* cadmium gallium oxide [No. 9]: SevenNet-l3i5 (machine-learned potential) shear modulus (Hill average) 21.41 GPa, Young's modulus (Hill average) 57.84 GPa, Poisson's ratio (Hill average) 0.351, longitudinal speed of sound in a polycrystal 4.167 km/s, transverse speed of sound in a polycrystal 1.998 km/s, elastic Debye temperature 277.7 K
* InGaAsP [No. 160]: PBEsol shear modulus (Hill average) 34.84 GPa, Young's modulus (Hill average) 88.79 GPa, elastic constant C11 113.8 GPa, elastic constant C12 40.98 GPa, elastic constant C13 36.40 GPa, elastic constant C33 135.1 GPa
* InGa4N3Sb2 [No. 8]: SevenNet-0 (machine-learned potential) shear modulus (Hill average) 9.37 GPa, Young's modulus (Hill average) 23.71 GPa
* HfZrMo2N4 [Cm]: PET-OMat-S (machine-learned potential) shear modulus (Hill average) 149.8 GPa, Young's modulus (Hill average) 381.4 GPa, highest zone-centre vibration of the computed cell 640.4 cm⁻¹, energy relative to the Pmm2 order with 46% unlike pairs -143.7 meV/atom
* ordered CuS0.8Te0.2 [No. 8]: PET-MAD-S 1.6 (machine-learned potential) shear modulus (Hill average) 19.00 GPa, Young's modulus (Hill average) 53.06 GPa, Poisson's ratio (Hill average) 0.396, longitudinal speed of sound in a polycrystal 4.634 km/s, transverse speed of sound in a polycrystal 1.922 km/s, elastic Debye temperature 244.7 K
* lutetium scandium aluminum oxide Lu2ScAlO6 [No. 123]: MACE-MPA-0 (machine-learned potential) shear modulus (Hill average) 106.0 GPa, Young's modulus (Hill average) 266.5 GPa, elastic constant C11 326.5 GPa, elastic constant C12 141.5 GPa, elastic constant C13 87.05 GPa, elastic constant C33 359.6 GPa
* Ge5Si7 [No. 156]: PBE shear modulus (Hill average) 54.36 GPa, Young's modulus (Hill average) 131.8 GPa, elastic constant C11 156.9 GPa, elastic constant C12 46.21 GPa, elastic constant C13 24.77 GPa
* ordered In0.2Ga0.8N [No. 160]: SevenNet-0 (machine-learned potential) shear modulus (Hill average) 73.53 GPa, Young's modulus (Hill average) 191.9 GPa, elastic constant C11 278.2 GPa, elastic constant C12 111.9 GPa, elastic constant C13 93.70 GPa, elastic constant C33 324.6 GPa
* indium gallium aluminum arsenide InGaAlAs3 [No. 8]: PET-OMAD-S+D3(BJ) (machine-learned potential) shear modulus (Hill average) 30.73 GPa, Young's modulus (Hill average) 79.83 GPa, Poisson's ratio (Hill average) 0.299, Vickers hardness (empirical estimate) 4.640 GPa, longitudinal speed of sound in a polycrystal 4.588 km/s, transverse speed of sound in a polycrystal 2.458 km/s
* yttrium indium gallium nitride YIn2GaN4 [No. 139]: PET-OMAD-S (machine-learned potential) shear modulus (Hill average) 104.2 GPa, Young's modulus (Hill average) 260.4 GPa, elastic constant C11 268.9 GPa, elastic constant C12 90.85 GPa, elastic constant C13 127.6 GPa, elastic constant C33 359.5 GPa
* cubic perovskite yttrium monoaluminate: SevenNet-l3i5 (machine-learned potential) shear modulus (Hill average) 122.9 GPa, Young's modulus (Hill average) 305.8 GPa, elastic constant C11 336.1 GPa, elastic constant C12 130.9 GPa, elastic constant C44 138.6 GPa, Poisson's ratio (Hill average) 0.244
* InSc2F9 [Cmmm]: PET-MAD-S 1.6 (machine-learned potential) shear modulus (Hill average) 40.04 GPa, Young's modulus (Hill average) 105.5 GPa, Poisson's ratio (Hill average) 0.317, longitudinal speed of sound in a polycrystal 6.957 km/s, transverse speed of sound in a polycrystal 3.600 km/s, elastic Debye temperature 468.2 K
* ordered ZnS0.75Te0.25 [No. 156]: Stillinger-Weber (force field) shear modulus (Hill average) 35.89 GPa, Young's modulus (Hill average) 96.86 GPa, elastic constant C11 188.4 GPa, elastic constant C12 97.13 GPa, elastic constant C13 71.65 GPa, elastic constant C33 131.6 GPa
* indium gold antimonide In2AuSb3 [No. 9]: PET-OMat-S (machine-learned potential) shear modulus (Hill average) 3.85 GPa, Young's modulus (Hill average) 11.20 GPa, highest zone-centre vibration of the computed cell 152.7 cm⁻¹, energy relative to the Imm2 order -1.607 meV/atom, Poisson's ratio (Hill average) 0.453, longitudinal speed of sound in a polycrystal 2.645 km/s
* tetragonal PbTiO3 [P4mm]: PBE+U shear modulus (Hill average) 38.94 GPa, Young's modulus (Hill average) 97.38 GPa, elastic constant C11 179.4 GPa, elastic constant C12 83.11 GPa, elastic constant C13 49.89 GPa [measured: Young's modulus = 81 GPa (298 K), C11 = 237 GPa (tetragonal), C12 = 101 GPa (single crystal, Brillouin scattering), C13 = 99 GPa (single crystal, Brillouin scattering)]
* InScN2 [P3m1], on the lattice of InAlN2: PET-OMat-S (machine-learned potential) shear modulus (Hill average) 31.66 GPa, Young's modulus (Hill average) 90.79 GPa, elastic constant C11 294.1 GPa, elastic constant C12 213.7 GPa, elastic constant C13 193.9 GPa, elastic constant C33 278.0 GPa
* tantalum niobium titanium carbide Ta4NbTiC4 [No. 12]: PET-OMat-S (machine-learned potential) shear modulus (Hill average) 133.3 GPa, Young's modulus (Hill average) 338.4 GPa, Poisson's ratio (Hill average) 0.270, longitudinal speed of sound in a polycrystal 5.961 km/s, transverse speed of sound in a polycrystal 3.349 km/s, elastic Debye temperature 474.9 K
* lutetium scandium aluminum oxide LuScAl2O6 [No. 14]: SevenNet-0+D3(BJ) (machine-learned potential) shear modulus (Hill average) 70.59 GPa, Young's modulus (Hill average) 183.2 GPa
* indium gallium aluminum phosphide In2GaAlP4 [No. 115]: PET-OMat-S+D3(BJ) (machine-learned potential) shear modulus (Hill average) 36.78 GPa, Young's modulus (Hill average) 94.71 GPa, elastic constant C11 131.7 GPa, elastic constant C12 32.81 GPa, elastic constant C13 58.32 GPa, elastic constant C33 106.7 GPa
* AgCuSn2 intermetallic [No. 164]: SevenNet-0 (machine-learned potential) shear modulus (Hill average) 9.06 GPa, Young's modulus (Hill average) 26.10 GPa, elastic constant C11 81.01 GPa, elastic constant C12 77.14 GPa, elastic constant C13 60.49 GPa, elastic constant C33 105.2 GPa
* cobalt iron silicide Co2FeSi [No. 225]: MACE-MPA-0 (machine-learned potential) shear modulus (Hill average) 82.98 GPa, Young's modulus (Hill average) 222.5 GPa, elastic constant C11 276.4 GPa, elastic constant C12 210.9 GPa, elastic constant C44 151.7 GPa, Poisson's ratio (Hill average) 0.341
* yttrium scandium indium nitride Y3Sc2InN6 [No. 156]: PET-OMat-S (machine-learned potential) shear modulus (Hill average) 104.7 GPa, Young's modulus (Hill average) 259.0 GPa, elastic constant C11 319.7 GPa, elastic constant C12 95.49 GPa, elastic constant C13 81.16 GPa, elastic constant C33 325.0 GPa
* wurtzite indium monophosphide [No. 186]: optB88-vdW shear modulus (Hill average) 29.90 GPa, Young's modulus (Hill average) 76.95 GPa, energy relative to the zinc blende structure 8.18 meV/atom, Poisson's ratio (Hill average) 0.287, Vickers hardness (empirical estimate) 4.515 GPa [measured: InP (F-43m): shear modulus = 34.3 GPa (isotropic average of measured elastic constants), Young's modulus = 86 GPa, Poisson's ratio = 0.36, microindentation hardness = 4.1 GPa]
* MnCoPtNi intermetallic [No. 47]: PET-OMat-S (machine-learned potential) shear modulus (Hill average) 97.02 GPa, Young's modulus (Hill average) 228.8 GPa, Poisson's ratio (Hill average) 0.179, longitudinal speed of sound in a polycrystal 4.512 km/s, transverse speed of sound in a polycrystal 2.821 km/s, elastic Debye temperature 398.4 K
* Cs3Na3O2Br2 [Fmmm]: SevenNet-0+D3(BJ) (machine-learned potential) shear modulus (Hill average) 13.40 GPa, Young's modulus (Hill average) 33.54 GPa
* FePdCo2 intermetallic [No. 123]: PET-OMat-S (machine-learned potential) shear modulus (Hill average) 76.87 GPa, Young's modulus (Hill average) 200.3 GPa, elastic constant C11 234.2 GPa, elastic constant C12 157.2 GPa, elastic constant C13 134.3 GPa, elastic constant C33 211.7 GPa
* TlGa2P3 [I-4m2]: PET-OMat-S (machine-learned potential) shear modulus (Hill average) 35.99 GPa, Young's modulus (Hill average) 90.42 GPa, elastic constant C11 115.8 GPa, elastic constant C12 22.31 GPa, elastic constant C13 46.17 GPa, elastic constant C33 95.38 GPa
* FePd4 intermetallic [No. 166]: EAM (force field) shear modulus (Hill average) 53.41 GPa, Young's modulus (Hill average) 146.3 GPa, elastic constant C11 282.2 GPa, elastic constant C12 154.3 GPa, elastic constant C13 132.7 GPa, elastic constant C33 283.5 GPa
* muriate of potash: SevenNet-0+D3(BJ) (machine-learned potential) shear modulus (Hill average) 11.55 GPa, Young's modulus (Hill average) 29.32 GPa, elastic constant C11 49.35 GPa, elastic constant C12 7.15 GPa, elastic constant C44 7.53 GPa, Poisson's ratio (Hill average) 0.270 [measured: shear modulus = 9.4 GPa (sylvite, 298 K, isotropic average), Young's modulus = 24 GPa (single crystal, 298 K, forged), C11 = 40.78 GPa (NaCl structure, single crystal, 298 K, adiabatic, ultrasonic), C12 = 6.6 GPa (rocksalt), C44 = 6.31 GPa (cubic, single crystal, 298 K), Poisson's ratio = 0.259 (298.15 K)]
* ruthenium monoaluminide [No. 198]: MACE-MPA-0 (machine-learned potential) shear modulus (Hill average) 46.13 GPa, Young's modulus (Hill average) 127.4 GPa, elastic constant C11 234.1 GPa, elastic constant C12 150.6 GPa, elastic constant C44 49.30 GPa [measured: RuAl (Pm-3m): shear modulus = 106 GPa (polycrystal, experimental column of Table 8), Young's modulus = 267 GPa]
* BiInSe2Te [R3m]: PET-OMAD-S+D3(BJ) (machine-learned potential) shear modulus (Hill average) 27.77 GPa, Young's modulus (Hill average) 71.04 GPa, elastic constant C11 99.36 GPa, elastic constant C12 39.26 GPa, elastic constant C13 33.76 GPa, elastic constant C33 75.25 GPa
* lead(II) metasilicate [No. 221], with the lattice vectors of PbGeO3: LDA shear modulus (Hill average) 91.54 GPa, Young's modulus (Hill average) 226.2 GPa, elastic constant C11 188.1 GPa, elastic constant C12 119.7 GPa, elastic constant C44 172.5 GPa [measured: unstrained PbSiO3 (amorphous): Young's modulus = 44.08 GPa]